First-principles data

Within PET-MAD-S 1.6 (machine-learned potential), Ti2NbAu in P4/mmm, no. 123 is found to have a volume per atom of 16.9 A^3/atom.
Within r2SCAN meta-GGA, CaCo2P2 in I4/mmm, no. 139 is found to have a volume per atom of 14.0 A^3/atom.
Within PET-OMAD-S (machine-learned potential), cubic Sr2Si is found to have a volume per atom of 35.5 A^3/atom. Experiment gives Sr2Si (Pnma) a volume of 33.35 Å³/atom (diffraction).
Within PET-OMAD-S+D3(BJ) (machine-learned potential), CuInSe2 in P-4m2 (-1.5% biaxial strain in the (001) plane) is found to have a volume per atom of 23.1 A^3/atom. When unstrained CuInSe2 (I-42d) is measured, the volume is 24.24 Å³/atom (diffraction).
Tl2In3P3S3 in Pm was studied in r2SCAN meta-GGA, where its volume per atom equals 27.5 A^3/atom.
CdHg3SSeTe2 in Cm, no. 8 was studied in DFT (PBEsol), where its volume per atom equals 30.5 A^3/atom.
Within DFT (PBEsol), Li2GeSe3 in Cc, no. 9 is found to have a volume per atom of 23.3 A^3/atom.
IrCuAl2 in Cmme, no. 67 was studied in DFT (PBEsol), where its volume per atom equals 13.2 A^3/atom.
Within HSE06+D3(BJ), Se in C2/m, no. 12 (at a pressure of 1 GPa) (remark: doubtful: it relaxed to a cell whose proportions differ from the given one's by over 8%) is found to have a volume per atom of 23.8 A^3/atom. When Se (P21/c) at ambient pressure is measured, the volume is 30.28 Å³/atom (diffraction).
Within HSE06 hybrid DFT, Y6SbO12 in R-3, no. 148 is found to have a volume per atom of 13.5 A^3/atom.
NaO in P4_2/mnm, no. 136 was studied in DFT (PBEsol), where its volume per atom equals 15.1 A^3/atom. In experiments on NaO (P-62m), the volume is 12.48 Å³/atom (diffraction).
Sr2OTe in P4/nmm was studied in r2SCAN meta-GGA, where its volume per atom equals 27.2 A^3/atom.
VSi2 in Fddd, no. 70 was studied in DFT (PBEsol), where its volume per atom equals 12.4 A^3/atom. In experiments on VSi2 (P6422), the volume is 12.82 Å³/atom (diffraction).
Within HSE06 hybrid DFT, MnNi3S4 in P-43m, no. 215 is found to have a volume per atom of 16.6 A^3/atom.
Sc2AgZn in P4/mmm was studied in PET-MAD-S 1.6 (machine-learned potential), where its volume per atom equals 19.4 A^3/atom.
Zn3Cd3Se2Te4 in P3m1, no. 156 was studied in r2SCAN meta-GGA, where its volume per atom equals 29.8 A^3/atom.